DFT results

Compound; Symmetry; Case; Functional; Remark; Result; experimental value
Sc3Sb2Te; -; (010) film, ~12 Å thick ({110} of the parent cubic lattice), outermost Sb replaced by As; HSE06; -; theoretical E_g 0.0 eV; -
cubic Bi4Si3O12; I-43d; Cd_{Bi}, substituted fraction x = 1/8; PBEsol; doubtful: the moment doesn't fit the electron count, so bands are partly filled on this k-mesh; "theoretical widest gap in the density of states around E_F 3.783 eV; theoretical ε(lowest unoccupied) − ε(highest occupied) 0.000 eV"; undoped Bi4Si3O12 (I-43d): optical gap = 4.35 eV (single crystal, transmission cut-off wavelength)
tetragonal intermetallic Zr2PtNi2; P4/mbm; (100) surface, film thickness 10.3 Å; HSE06; -; work function 3.7 eV; -
NaGaO2; Pna21; (010) surface, 10.8 Å film; r²SCAN+rVV10; -; surface formation energy 1.4 J m-2; -
Ta2RuPt; C2/m; (001) surface, 4.8 Å film; AM05; -; work function 4.6 eV; -
TiCr5Si2; P-4m2; -; WC; -; electronic density of states near the Fermi level (within about 0.4 eV) 0.626 states/eV per atom; -
monoclinic Cd2Zn3Se2Te3; Cm; (010) surface, film thickness 4.3 Å; r2SCAN; -; surface formation energy 0.3 J m-2; -
tetragonal intermetallic MgScNi; P4/mmm; (110) surface, film thickness 9.0 Å; HSEsol; -; work function 3.6 eV; -
magnesium zinc silicide Mg2ZnSi; -; (010) film, approximately 8 Å thick, indexed in the unit cell of the ordered structure; BEEF-vdW; -; electronic density of states near the Fermi level (within about 0.2 eV) 0.463 states/eV per atom; -
tetragonal lanthanum nickel arsenide LaNiAs2; P4/nmm; (100) surface, film thickness 5.9 Å; mBEEF; -; work function 3.8 eV; -
Ag2PdF4; -; (010) film, about 9 Å thick (on the ordered crystal's own axes), with H for the outermost F; r²SCAN-L; -; valence band maximum below the vacuum level 5.7 eV; -
monoclinic La4N2O3; C2/m; -; SevenNet-0+D3(BJ) (machine-learned potential); -; "polycrystalline shear modulus in the Voigt-Reuss-Hill approximation 28.81 GPa; Young's modulus (Voigt–Reuss–Hill average) 77.29 GPa; Poisson's ratio (Voigt–Reuss–Hill average) 0.341; longitudinal sound velocity v_l (polycrystalline) 4.420 km s⁻¹; shear sound speed (polycrystalline) 2.170 km s⁻¹; elastic Debye temperature θ_D 271.7 K"; -